* AlSiCN (Pmn2₁), temperature: 300: r²SCAN maximum directional lattice thermal conductivity at 300 K from the Boltzmann transport equation with r2SCAN 294.21 W m⁻¹ K⁻¹, isotropic average of the lattice thermal conductivity tensor at 300 K without isotopic disorder (phonon Boltzmann equation, r2SCAN meta-GGA) 262.13 W m⁻¹ K⁻¹, fractional four-phonon contribution to the inverse lifetime of heat-carrying phonons at 300 K from Boltzmann transport theory at the r2SCAN level 1.5 %, r2SCAN BTE mean free path Λ_50 at 50% thermal conductivity accumulation at 300 K 442.4 nm, κ_ph,a (300 K, r2SCAN BTE) 294.21 W m⁻¹ K⁻¹, BTE-calculated b-direction phonon thermal conductivity κ_ph at 300 K in r2SCAN 237.64 W m⁻¹ K⁻¹
* chalcopyrite CuAlS2 (I-42d), gap: HSE06, wavelength: 589, thickness: 500: r2SCAN with independent particles and HSE06's gap, where absorption reaches 1 per μm photon energy at α = 1 × 10⁴ cm⁻¹ 3.39 eV
* Ag2BeSiSe4 (I-4): r²SCAN volume 22.3 Å3/atom
* Tl₄Sc₁₀O₃ (I4/mmm): Ziman's formula (on r2SCAN's electron-phonon coupling, with PBEsol's spin-orbit correction) temperature coefficient of resistivity (TCR) due to electron-phonon scattering at 300 K 0.391 % per K
* Mg(OH)F (Pnma): r²SCAN ρ_calc 2.79 g/cm^3, E_compound − E_competing phases -5 meV per atom, cohesion energy 4.56 eV per atom; vs observed: Mg(OH)F (phase not stated): density 2.743 g/cm³ (X-ray density, X-ray cell volume)
* zincblende mercury selenide: r2SCAN+rVV10 daylight transmittance at a film thickness of 10 nm 43 %, −Re(ε)/Im(ε) at a wavelength of 633 nm 0.00, spectral reflectance at 633 nm 32 %, reflectance difference between polarizations at 633 nm 0 points, color coordinate difference a* − b* -8.1
* ferroelectric lithium tantalate: r2SCAN+rVV10 volume 10.4 Å3/atom; vs observed: volume 10.56 Å³/atom (diffraction)
* AgMg2InSe4 (Cm): derived from AMSET without the carriers' screening of phonons (r2SCAN's bands fitted to HSE06's, with spin-orbit coupling), and from the phonons' Boltzmann equation (r2SCAN+rVV10) figure of merit zT at 600 K and optimal electron doping, with κ_l scaled from its 300 K value 0.313
* Nd2Fe12P7 (P-6): r2SCAN+DMFT at 600 K with a fixed double counting relative resistivity variation (assumed scattering rate 1/τ → 0.1/τ) 16 %, paramagnetic DMFT electronic thermal conductivity at 600 K 5.7 W m⁻¹ K⁻¹
* InGeTe₃ (P-31m): Boltzmann equation in r2SCAN+rVV10 off-diagonal share of the lattice thermal conductivity at 300 K from r2SCAN Boltzmann transport 5.89 %, ratio of maximum to minimum directional lattice thermal conductivity at 300 K from the Boltzmann transport equation with the r2SCAN functional 2.96, lattice thermal conductivity along the least conductive direction at 300 K (dispersion-corrected r2SCAN) 0.76 W m⁻¹ K⁻¹, mean relative phonon linewidth at 300 K (dispersion-corrected r2SCAN) 2.7 %, BTE-calculated mean phonon thermal conductivity κ_ph at 300 K using the r²SCAN functional 1.75 W m⁻¹ K⁻¹; vs observed: InGeTe3 (R-3): thermal conductivity 0.75 W/(m K) (polycrystal, 95% dense, 295 K, laser flash)
* Ni₂CoP₂O₈ (P2₁/c): r2SCAN+U, with HSE06's ε∞ highest Γ-point phonon frequency including LO–TO splitting 1156 cm-1
* Cd₂MgO₃ (Cmcm): r²SCAN ΔH_f -1.75 eV per atom